Benchmark for TlAlSiO4 (P21/c)

Volume. Calculations give 14.68 Å³/atom with r²SCAN+rVV10 and 15.06 Å³/atom with r²SCAN. Experiment gives 15.04 Å³/atom (diffraction).